Measurements on K2SiF6 (Fm-3m) find an optical gap of 9.6 eV (powder, 7.3 K, exciton peak in synchrotron VUV luminescence excitation spectrum).
Task: estimate the PBE0@PBE result for cubic potassium hexafluorosilicate (Fm-3m).
Answer: calculated minimum direct band gap 10.59 eV

Task: estimate the HSE06@PBE result for tetragonal BiCaS2F (P4/nmm) (remark: doubtful: the k-points may have missed a band edge, or a crossing of bands).
Answer: calculated minimum direct band gap 1.159 eV

Q: What does WC give for rhombohedral ZnSiPAs(11-20) (R3m) (film thickness 7.7 Å)?
A: The calculated minimum direct band gap is 0.847 eV.

When bulk SnSe2 (P-3m1) is measured, the smallest direct gap is 1.62 eV (optical measurement).
Q: What does HSE06@PBE give for tetragonal tin diselenide(1 1 0) (I-42d) (film thickness 10.2 Å)?
A: The calculated minimum direct band gap is 1.962 eV.

When bulk As2Te3 (C2/m) is measured, the band gap is 1.0 eV (298 K).
Q: What does HSE06@PBE give for a sheet of As2Te3 (C2/m) (2 layers)?
A: The calculated minimum direct band gap is 0.973 eV.

Task: estimate the HSE06 hybrid DFT result for trigonal ScInCu2O4 (P-3m1).
Answer: calculated minimum direct band gap 3.100 eV

In experiments on Ag2O (Pn-3m), the band gap is 1.2 eV (300 K).
Task: estimate the r2SCAN meta-GGA result for cuprite-type silver oxide.
Answer: calculated minimum direct band gap 0.240 eV

When BN (hexagonal (layered), P63/mmc) is measured, the smallest direct gap is 6.42 eV (film, 300 K, photocurrent excitation spectroscopy).
Task: estimate the DFT (PBE) result for wurtzite boron nitride(11-20) (film thickness 6.4 Å).
Answer: calculated minimum direct band gap 4.021 eV

Task: estimate the WC result for orthorhombic Ag2LiBr3(0 1 0) (Cmmm) (film thickness 8.4 Å).
Answer: calculated minimum direct band gap 2.845 eV

Task: estimate the HSE06 hybrid DFT result for rhombohedral zinc tin nitride(11-20) (R3m) (film thickness 6.8 Å).
Answer: calculated minimum direct band gap 0.877 eV

In the lab, GeS (Pnma) shows a smallest direct gap of 1.6 eV (single crystal, room-temperature absorption).
Task: estimate the HSE03 result for α-germanium monosulfide.
Answer: calculated minimum direct band gap 1.605 eV

Task: estimate the HSEsol result for a two-dimensional (2D) nanosheet of rhombohedral Sb2Se2Te (R-3m) (layer count 2).
Answer: calculated minimum direct band gap 0.717 eV